Calculated properties

## ordered Ga₀.₅In₀.₅N (space group P-4m2)
LAK results
mean electron effective mass: 0.09 electron masses

## TaRhAl₂ (space group P4/mmm)
PET-OMat-S (machine-learned potential) results
bulk modulus: 169 GPa

## face-centered cubic potassium metal
DFT-PBEsol results
elastic constant C44: 2.75 GPa
Drude plasma energy (mean over directions): 4.223 eV
resistivity times mean free path, ρλ (mean over directions): 21.84 10⁻¹⁶ Ω m²
Poisson's ratio (Hill average): 0.343
observed: K (Im-3m): plasma energy = 3.9 eV; K (bcc, Im-3m): Poisson's ratio = 0.35

## ordered Hg₀.₅Mg₀.₅S (space group R3m)
DFT (LDA) results
volume: 23.2 Å³ per atom

## D022 vanadium trialuminide
DFT-r2SCAN results
lattice constant a: 3.744 Å
lattice constant c: 8.240 Å
density: 3.792 g/cm³
mean distance to the nearest neighbour: 2.647 Å
shortest distance from V to its first shell of neighbours: 2.647 Å
longest distance from V to its first shell of neighbours: 2.784 Å
observed: a = 3.78, c = 8.321 Å (diffraction)

## ordered Ga₀.₇₅Al₀.₂₅As (space group R3m)
PET-OMAD-S (machine-learned potential) results
bulk modulus: 65 GPa

## GaAl₂P₃ (space group I-4m2), +1.6% uniaxial strain along [001]
DFT-PBEsol results
hole mass (harmonic mean over directions): 0.301 m_e
energy relative to the unstrained cell: 1.406 meV/atom
uniaxial stress, positive in tension: 1.441 GPa

## L12 Pt₃Y (space group Pm-3m)
DFT-PBEsol results
formation energy: -0.99 eV per atom
observed: formation enthalpy = -347.6 kJ/mol, or -0.9007 eV/atom (direct synthesis calorimetry)

## LiRhO2 (space group R-3m)
DFT-PBEsol results
density: 5.070 g/cm³
mean distance to the nearest neighbour: 1.837 Å
lattice constant a: 3.146 Å
lattice constant c: 16.26 Å
mean distance from the Li site to its 2 nearest neighbours: 1.768 Å

## vacancy-ordered double perovskite rubidium hexachlorostannate (space group Fm-3m)
MACE-MPA-0 (machine-learned potential) results
volume: 31.5 Å³ per atom
observed: volume = 28.94 Å³/atom (diffraction)

## TiTaCu₂ (space group P4/mmm)
DFT-PBEsol results
elastic constant C12: 171.1 GPa
elastic constant C13: 162.8 GPa
elastic constant C33: 191.4 GPa
elastic constant C44: 69.76 GPa
largest spin moment on one atom: 0.227 μB
Drude plasma energy (mean over directions): 3.898 eV

## L12 Pd₃Pt
PET-OMAD-S (machine-learned potential) results
shear modulus (Hill average): 50.94 GPa
Young's modulus (Hill average): 141.9 GPa
highest zone-centre vibration of the computed cell: 226.9 cm⁻¹
energy of mixing from Pd and Pt in the Fm-3m structure: -30.04 meV/atom
Poisson's ratio (Hill average): 0.393
longitudinal speed of sound in a polycrystal: 4.442 km/s

## AuCuSn₂ (space group P-3m1)
RPBE results
theoretical band gap: 0.00 eV

## CsO (cesium peroxide) (space group Immm), +2.4% biaxial strain in the (001) plane
PET-MAD-S 1.6 (machine-learned potential) results
energy relative to the unstrained cell: 4.881 meV/atom
mean in-plane stress, positive in tension: 1.212 GPa

## rock-salt hafnium monocarbide (space group Fm-3m), -1.5% uniaxial strain along [001]
DFT-PBE results
theoretical band gap: 0.00 eV

## Zr₂VCN₂ (space group P3m1), on the lattice of Ti2VCN2
DFT-PBEsol results
resistivity times mean free path, ρλ (along c): 9.577 10⁻¹⁶ Ω m²